DFT results

## Rb2(OH)I [P21/m]
r2SCAN+rVV10 results
shortest O–H distance: 0.97 angstrom
shortest Rb–O distance: 2.68 angstrom
shortest H–I distance: 3.31 angstrom

## Ba2NiRuGa6 [R-3m]
r2SCAN results
bulk modulus: 76 GPa

## ordered Hf0.75Ti0.25In [Pmna]
r2SCAN results
electric field gradient (EFG) V_zz at titanium nuclei: -3.37 ×10²¹ V/m²
titanium electric field gradient (EFG) asymmetry parameter: 0.95
modulus of the titanium nuclear quadrupole coupling e²Qq/h: 20.1 MHz
highest zero-field quadrupole resonance frequency of the Ti nuclei: 3.89 MHz

## Ru2AlB2 [I4/mmm]
r2SCAN results
real part of the relative permittivity at 633 nm: 13
imaginary part of the relative permittivity at 633 nm: 6.2

## Ni2Ir [Cmcm]
r2SCAN results
L* value: 87
CIE a*: 0.00
color parameter b*: 2
chroma C*: 2

## LaAu2GaAl4 [P4/nmm]
r2SCAN results
enthalpy of formation: -0.7 eV/atom

## Sc4CoRh2 [R-3m]
r2SCAN results
remark: metallic, and in good metals electrons carry most of the heat
ratio of bulk modulus to shear modulus: 2.66
P-wave velocity V_P: 5.17 km s⁻¹
transverse wave speed c_T: 2.59 km s⁻¹
mean acoustic wave velocity: 2.90 km s⁻¹
Debye characteristic temperature: 328 K
κ_L,min: 0.83 W m⁻¹ K⁻¹

## 6H-SrIrO3 [C2/c]
r2SCAN results
normalized volume derivative of the magnetic moment, (V/M)(dM/dV): 0.05
incompressibility K: 139 GPa
measured: SrIrO3 (Pnma): bulk modulus 187.1 GPa

## Mg2RhIrO6 [R3]
r2SCAN results
number of 4d electrons per rhodium atom in filled states: 7.2
occupied Rh 4d band centre relative to E_F: -2.88 eV
number of 5d electrons per iridium atom in filled states: 6.5
occupied Ir 5d band centre relative to E_F: -4.14 eV
number of 2p electrons per oxygen atom in filled states: 5.1
occupied O 2p band centre relative to E_F: -4.24 eV

## Sc6Rh2In [Immm]
r2SCAN results
number of 5p electrons per indium atom in filled states: 2.9
occupied In 5p band centre relative to E_F: -2.01 eV

## LaMnAl11 [C2/m]
r2SCAN results
V/N: 17 A^3/atom

## LiVOsSi [F-43m]
r2SCAN results
shortest Li–Si distance: 2.53 angstrom
shortest Li–V distance: 2.53 angstrom
shortest V–Os distance: 2.53 angstrom